DFT results

| Formula | Space group | System | lab value | Method | Remark | Result |
|---|---|---|---|---|---|---|
| LiAuF6 | R-3 | - | - | PBEsol | without LO-TO splitting | maximum zone-center phonon frequency (no LO-TO splitting) 615 1/cm |
| TaTiSi₂ | Cmmm | under biaxial strain of +1.6% in the (010) plane | - | PET-OMAD-S (machine-learned potential) | - | mean atomic volume 15 Å³ per atom |
| AgCu₃O₂ | Cmce | under biaxial strain of -1% in the (001) plane | - | r2SCAN | - | mean atomic volume 14 Å³ per atom |
| rhombohedral perovskite cesium tribromogermanate | - | - | - | MACE-MPA-0 (machine-learned potential) | - | elastic stiffness constant C44 7.11 GPa; ν (Hill average) 0.225; longitudinal sound velocity vl (polycrystalline) 2.132 km/s; transverse wave speed cT in a polycrystalline solid 1.270 km/s; Debye temperature ΘD from the average sound velocity 123.5 K |
| ordered In₀.₄Ga₀.₂Al₀.₄As | R3m | under biaxial strain of -3% in the (112̄0) plane | - | PBE+D3(BJ) | - | mean atomic volume 24 Å³ per atom |
| Ta3WS8 | Cmmm | - | - | PET-OMAD-S (machine-learned potential) | without LO-TO splitting | maximum zone-center phonon frequency (no LO-TO splitting) 460 1/cm |
| WMo₂VS₈ | Pmm2 | under biaxial strain of +4.5% in the (001) plane | - | LDA | - | DOS near EF (about ±0.4 eV) 0.251 states/eV per atom |
| ordered In₀.₇₅Ga₀.₂₅P | P4̄3m | under biaxial strain of +2.4% in the (111) plane | In0.75Ga0.25P (P63mc): band gap = 1.6 eV (nanostructure, 10 K, photoluminescence assigned to band-to-band emission) | HSE06@PBE | - | computed bandgap 0.9 eV |
| rock-salt lanthanum monosulphide | - | - | volume = 25.08 Å³/atom (diffraction) | r2SCAN+rVV10 | - | mean atomic volume 25 Å³ per atom |
| Cd2Bi | P6/mmm | - | - | PET-OMAD-S (machine-learned potential) | - | elastic stiffness constant C44 3.11 GPa; ν (Hill average) 0.446; longitudinal sound velocity vl (polycrystalline) 2.586 km/s; transverse wave speed cT in a polycrystalline solid 0.809 km/s; Debye temperature ΘD from the average sound velocity 93.93 K |
| CSi7 | I-42m | - | - | PBEsol | doubtful: the gap is so narrow that the bands may be inverted | electron band mass 0.28 m_0 |
| Pt₃Fe | P4/mmm | under biaxial strain of +3.6% in the (001) plane | unstrained Pt3Fe (disordered fcc, Fm-3m): saturation moment per atom = 1 μB (disordered by cold working, low temperature) | PBE | - | net magnetization 0.0 μB/atom |
| HfGeSi₂O₈ | I4̄m2 | under biaxial strain of -1.6% in the (001) plane | - | PBE | - | mean atomic volume 10 Å³ per atom |
| ilmenite-type magnesium metastannate | - | under biaxial strain of -1% in the (0001) plane | - | SevenNet-0+D3(BJ) (machine-learned potential) | - | ΔE vs. the undeformed cell 2.212 meV per atom; mean in-plane stress (negative in compression) -3.117 GPa |
| CuCo6Ni | Pm | - | - | PBEsol | doubtful | DOS near EF (about ±0.2 eV) 1.125 states/eV per atom |
| Co2Ni3Si10 | Immm | +2.25% shear strain between [100] and [001] | - | MS2 | - | DOS near EF (about ±0.4 eV) 0.167 states/eV per atom |
| monoclinic copper difluoride | - | - | formation enthalpy = -539 kJ/mol (298 K) | SCAN | not the ground state; doubtful: it includes the strain energy of another functional's geometry | formation energy -1.8 eV per atom |
| LaBiFe₂O₆ | R32 | under biaxial strain of -2.4% in the (0001) plane | - | PBEsol | - | lattice strain perpendicular to the (0001) planes 2.157 % |
| BAs | Fm-3m | - | BAs (zincblende, F-43m): Debye temperature = 800 K | MACE-MPA-0 (machine-learned potential) | - | longitudinal sound velocity vl (polycrystalline) 6.748 km/s; transverse wave speed cT in a polycrystalline solid 3.815 km/s; Debye temperature ΘD from the average sound velocity 541.6 K |
| FeNi₇ | Cmmm | under uniaxial strain of -2.4% in the [001] direction | - | PBEsol | - | lattice constant a 4.910 Å; length of lattice vector b 7.039 Å; length of lattice vector c 4.797 Å; volumetric mass density 9.349 g/cm^3; mean nearest-neighbour (NN) spacing 2.395 Å; smallest first-neighbour distance of iron 2.399 Å |
| BeCdNF | P3m1 | at 5 GPa | - | CHGNet 0.3.0 (machine-learned potential) | - | mean atomic volume 14 Å³ per atom |
| Pb₃Si₇ | R3m | - | - | PET-MAD-S 1.6 (machine-learned potential) | - | incompressibility 62 GPa |
| ordered TaAs₁.₅P₀.₅ | Cm | - | - | PET-OMat-S (machine-learned potential) | without LO-TO splitting | maximum zone-center phonon frequency (no LO-TO splitting) 319 1/cm |
| HfMoCSi | R3m | - | - | r2SCAN | - | mean atomic volume 14 Å³ per atom |